Calculated properties

Within MACE-MPA-0 (machine-learned potential), rhombohedral Nb$_4$CNO$_2$ (No. 166) ((1,1) superlattice) (remark: doubtful: it relaxed to a cell whose proportions differ from the given one's by over 8%) is found to have a mean atomic volume of 11.5 Å³/atom. monoclinic ordered W$_{0.75}$Mo$_{0.25}$ (No. 10) was studied in DFT-PBEsol, where its mean atomic volume equals 15.6 Å³/atom. Within DFT-PBEsol, ordered In$_{0.5}$Ga$_{0.25}$Al$_{0.25}$As$_{0.5}$P$_{0.5}$ (Cm) ((2,2) superlattice) is found to have a mean atomic volume of 24.0 Å³/atom. Within PET-OMat-S (machine-learned potential), Fe2PtNi (P4/mmm) is found to have a mean atomic volume of 12.6 Å³/atom. L10 CoPt (P4/mmm) (1 + 1 superlattice) was studied in PET-OMat-S (machine-learned potential), where its mean atomic volume equals 13.4 Å³/atom. When CoPt (P4/mmm) is measured, the volume is 13.34 Å³/atom (diffraction). trigonal PbSnSi$_2$Ge$_4$ (No. 156) ((2,2) superlattice) was studied in PET-OMAD-S (machine-learned potential), where its mean atomic volume equals 25.5 Å³/atom. Within DFT-PBE, Al2NP (P3m1) is found to have a mean atomic volume of 15.2 Å³/atom. Within PW91, hexagonal tungsten mononitride (No. 194) is found to have a mean atomic volume of 10.2 Å³/atom. As measured, WN (P-6m2) has a volume of 10.23 Å³/atom (diffraction). orthorhombic Ru$_2$SiP (No. 26) was studied in SevenNet-l3i5 (machine-learned potential), where its mean atomic volume equals 13.7 Å³/atom. cubic perovskite barium titanium oxide was studied in DFT-PBE, where its mean atomic volume equals 13.1 Å³/atom. Measurements on BaTiO3 (Pm-3m) find a volume of 13.61 Å³/atom (diffraction). TaNbMo2As4 (Pm) (1 + 1 superlattice) was studied in PET-MAD-S 1.6 (machine-learned potential), where its mean atomic volume equals 17.1 Å³/atom. Within DFT-PBEsol, cubic perovskite caesium cadmium bromide (No. 221) is found to have a mean atomic volume of 33.0 Å³/atom. When it is measured, the volume is 30.28 Å³/atom (diffraction).